Calculated properties

Li₈O₆Sn (No. 148)
functional: r2SCAN+rVV10
volume per atom: 8.6 Å3/atom
lab value: volume = 8.77 Å³/atom (diffraction)

HgPbPd₂ (No. 225)
functional: r²SCAN
volume per atom: 18.8 Å3/atom

KO₆Sb₂Sr (No. 225)
functional: r²SCAN
volume per atom: 13.5 Å3/atom

Be₂Cl₆Mg (No. 5)
functional: r2SCAN+rVV10
volume per atom: 22.6 Å3/atom

HfZrSe3 (C2/m)
functional: r²SCAN
volume per atom: 22.9 Å3/atom

BiS₂Tl (No. 194)
functional: r²SCAN
volume per atom: 27.3 Å3/atom
lab value: BiS2Tl (R-3m): volume = 26.59 Å³/atom (295 K, diffraction)

BrCZr (No. 12)
functional: r2SCAN+rVV10
volume per atom: 18.8 Å3/atom

CoTcZnZr (No. 216)
functional: r²SCAN
volume per atom: 14.9 Å3/atom

Hf2TiSb (Cmcm)
functional: r²SCAN
volume per atom: 20.3 Å3/atom

AlSiY (No. 187)
functional: r²SCAN
volume per atom: 20.1 Å3/atom
lab value: AlSiY (Cmcm): volume = 19.57 Å³/atom (diffraction)

TiGe2O6 (R3), no spin
functional: r2SCAN+rVV10
volume per atom: 10.3 Å3/atom

CaP₂Se₆Sn (No. 7)
functional: r²SCAN
volume per atom: 25.9 Å3/atom

LaNi2As2 (P4/nmm)
functional: r²SCAN
volume per atom: 17.0 Å3/atom

AgAl₅Ca₃ (No. 164)
functional: PBEsol
volume per atom: 20.7 Å3/atom

CdInMgY (No. 47)
functional: r²SCAN
volume per atom: 24.0 Å3/atom

OsSb₂ (No. 140)
functional: r²SCAN
volume per atom: 20.4 Å3/atom
lab value: OsSb2 (Pnnm): volume = 21.26 Å³/atom (diffraction)

Ba₃O₄Si₂Te₃ (No. 160)
functional: r²SCAN
volume per atom: 25.6 Å3/atom

Ag2PdI4 (Cmce)
functional: r2SCAN+rVV10
volume per atom: 30.7 Å3/atom

Br₆Cs₄Mg (No. 167)
functional: r²SCAN
volume per atom: 41.1 Å3/atom

Ba₃Cu₈LaP₁₅ (No. 15)
functional: r²SCAN
volume per atom: 18.0 Å3/atom

CsAlSiO4 (F-43m)
functional: r²SCAN
volume per atom: 16.8 Å3/atom
lab value: CsAlSiO4 (Pna21): volume = 16.22 Å³/atom (diffraction)

Ir₄Mn₂P (No. 139)
functional: r²SCAN
volume per atom: 14.0 Å3/atom

F₂OTi (No. 5)
functional: r²SCAN
volume per atom: 13.1 Å3/atom

La7Lu (P-6m2)
functional: r2SCAN+rVV10
volume per atom: 35.5 Å3/atom